rVV10 run on Mg2Al2Se3Te2 (P-3m1) finished: GH = 18.20 GPa, polycrystalline Young's modulus (Hill) = 46.36 GPa, single-crystal elastic constant C11 = 76.20 GPa, single-crystal elastic constant C12 = 27.48 GPa, single-crystal elastic constant C13 = 13.77 GPa
r2SCAN run on rhombohedral AlHKSb (No. 160) finished: heat of formation = -0.45 eV per atom
LDA run on cubic ordered Hf₀.₅Zr₀.₅Al₂ (No. 216) finished: heat of formation = -0.51 eV per atom
HSE06 run on monoclinic Br₃ClCsInRb₂ (No. 6), (001) biaxial strain, ε = -1.6% finished: calculated band gap = 4.14 eV
MVS run on CdSnO3 (C2/m) finished: conduction-band effective mass = 0.23 m₀
SevenNet-l3i5 (machine-learned potential) run on rhombohedral AuS₂V (No. 166) (remark: without LO-TO splitting) finished: ω_max(Γ) = 373 cm^-1
PET-OMat-S (machine-learned potential) run on trigonal LaMgP₂Pt₂ (No. 164) (remark: without LO-TO splitting) finished: ω_max(Γ) = 298 cm^-1
PBEsol run on monoclinic ZnC₄H₄Se₄ (No. 5) finished: cell volume per atom = 18.2 Å^3/atom
HSE06 run on zinc-blende BeSe (F-43m), +1.2% biaxial strain in the (111) plane finished: calculated band gap = 3.47 eV [observed: unstrained BeSe (F-43m): band gap = 4.2 eV]
PET-MAD-S 1.6 (machine-learned potential) run on monoclinic Br₄CsInRb₂ (No. 10), under uniaxial strain of +2.4% in the [010] direction finished: elastic strain energy = 1.052 meV/atom, applied uniaxial stress (σ > 0 for tension) = 0.319 GPa
rMS-RPBEl run on tetragonal CaCo₂SbSi (No. 107), (001) biaxial strain, ε = +1.2% finished: density of states within about 0.2 eV of the Fermi energy = 0.595 states/eV per atom
r2SCAN+SOC run on triclinic ordered AuHgScTe₀.₅S₂.₅ (No. 1) finished: calculated Eg^dir = 1.837 eV
r2SCAN run on tetragonal Mg₂NiSc₂ (No. 139), (001) in-plane biaxial strain of +2%, no out-of-plane cell relaxation finished: lowest Γ-point phonon frequency excluding acoustic modes (imaginary reported as negative) = 111.0 cm^-1
HSE06 run on Ta3AlC2 (P63/mmc) finished: cell volume per atom = 13.1 Å^3/atom [observed: volume = 13.18 Å³/atom (293 K, diffraction)]
r2SCAN run on orthorhombic Bi₆Ca₄O₁₃ (No. 38) (remark: doubtful) finished: conduction-band effective mass = 0.37 m₀
r2SCAN run on MgO₃Si post-perovskite (No. 63), +1.12% shear, axes [010] and [100] finished: lowest Γ-point phonon frequency excluding acoustic modes (imaginary reported as negative) = 206.1 cm^-1